First-principles data

According to HSE06, Lu2O2IBr [R-3m, No. 166] has a calculated band gap E_g of 3.09 eV. According to PBEsol, Mg3Pd3SnSb2 [P3m1, No. 156] (wavelength: 633, thickness: 10) has a b* color value (+ yellow, − blue) of -6, a CIELAB chroma of 49, an α_sol (flat surface) of 32 %, a visible light transmittance of a film 10 nm thick of 75 %, a width of the photon-energy range with indefinite permittivity of 0.00 eV and a ΔR between polarizations at 633 nm of 4 points. According to r2SCAN, ordered Hf0.5Ti0.5Ru [P4/mmm, No. 123] has an E_form of -0.82 eV per atom. At the r2SCAN level, SbOBr [Pcca] shows a calculated band gap E_g of 2.81 eV. At the r²SCAN+rVV10 level, Al4CrO5(OH)5 [Cm] shows a largest atom-resolved magnetic moment of 2.40 μB, a magnetisation μ_0M of 0.00 T and a magnetic energy difference ΔE = E_other − E_FM (lowest-energy other order) of -2 meV per magnetic atom. At the r²SCAN+rVV10, fully quasi-harmonic level, Rb4BeP2 [R-3m, No. 166] shows a fully quasi-harmonic mean linear thermal expansivity at room temperature computed with r2SCAN of 27.4 ×10⁻⁶ K⁻¹. At the isotropic Eliashberg theory in r²SCAN level, A15 Mo3Sn [Pm-3n, No. 223] shows a T_c (isotropic Migdal–Eliashberg) of 1.3 K. According to HSE06+D3, TeSeO4 [P2_1, No. 4] has a calculated band gap E_g of 4.12 eV. At the r2SCAN level, KNi2S3 [R-3m] shows a clamped-ion dielectric permittivity ε(∞) of 10.28, a lowest Γ-point optical vibrational wavenumber of 60 cm^-1 and an ω_max(Γ) with LO–TO splitting of 382 cm^-1. According to r2SCAN, LiBaAuBiP [P4/nmm] has a resistivity ρ at 300 K of 40.0 μΩ-cm. When NaF (phase not stated) is measured, the static permittivity is 5.1 (single crystal, 293 K, at 1 kHz). At the r²SCAN+rVV10 level, NaF [P4_2/mcm, No. 132] shows a static dielectric constant κ of 4.0. At the r2SCAN level, Ti3Pt5 [Ibam, No. 72] shows a width of the photon-energy range with indefinite permittivity of 0.00 eV, a CIELAB chroma of 2, a L* of 78, a color coordinate a* of 0.00, a b* color value (+ yellow, − blue) of -2 and a minimum principal-axis plasma energy ħω_p,min of 2.28 eV. At the r²SCAN+rVV10 level, ordered Ge0.875Si0.125 [P-43m, No. 215] shows a static dielectric constant κ of 15.6. According to phonons alone in PBEsol, at 300 K, LaIrC [P4_2/mmc, No. 131] has a 300 K mean free path of conduction electrons of 10.8 nm. At the r2SCAN level, KNa(N3)2 [P4/mcc] (remark: without LO-TO splitting) shows a highest phonon wavenumber at q = 0 (without LO–TO splitting) of 2140 cm^-1. At the PBEsol, harmonic level, YB6 [Pm-3m, No. 221] (element: Y) shows a lowest Γ-point optical phonon frequency (PBEsol, negative if imaginary) of 106 cm^-1, a PBEsol wavenumber of the highest mode at q = 0 with no LO-TO correction of 1365 cm^-1, a lowest cell-doubling zone-boundary phonon frequency from PBEsol (imaginary frequencies given as negative) of -13 cm^-1 and a maximum phonon frequency (PBEsol) of 1365 cm^-1. According to r2SCAN, LiSr(CO3)F [P-6, No. 174] has an E_form of -2.61 eV per atom. At the HSE06 level, LaCd2SbO6 [R3, No. 146] shows a calculated minimum direct band gap of 3.51 eV, a mass per unit volume of 6.87 g cm⁻³ and a signed distance to the hull of all other phases (positive above) of 49 meV/atom. According to r2SCAN, Sr3ZnN [Pm-3m, No. 221] has a calculated band gap E_g of 0.00 eV. According to r2SCAN, double perovskite Ca2GaTaO6 has a mass per unit volume of 6.18 g cm⁻³, a signed distance to the hull of all other phases (positive above) of -18 meV/atom and a cohesive energy of 6.25 eV per atom. When LaF3 (P-3c1) is measured, the cohesive energy is 6.13 eV per atom (heats of formation). When LaF3 (hexagonal, P-3c1) is measured, the density is 5.94 g/cm³. According to r2SCAN, LaF3 [Pmmn] has a mass per unit volume of 6.42 g cm⁻³, a signed distance to the hull of all other phases (positive above) of 95 meV/atom and a cohesive energy of 6.06 eV per atom. When Nd2Sb (I4/mmm) is measured, the volume is 29.85 Å³/atom (298 K, diffraction). According to r²SCAN+rVV10, Nd2Sb [I4/mmm, No. 139] has an average volume per atom of 30.4 Å^3/atom. At the r²SCAN+D4 level, Cu3AuI4 [P-43m, No. 215] shows an electron DOS mass of 0.17 m0, a minimum energy separation to the next conduction band for states near the CBM of 1.26 eV, a smallest principal value of the conduction-band effective mass tensor of 0.17 m0, a heaviest principal electron mass of 0.17 m0, a splitting between the lowest and next conduction bands at the conduction band minimum of 1.32 eV and a hole density-of-states effective mass of 2.25 m0. According to phonons alone in r²SCAN, at 300 K, Pd5Cu2In [P4/mmm, No. 123] has an electron mean free path λ at room temperature (r2SCAN) of 21.5 nm.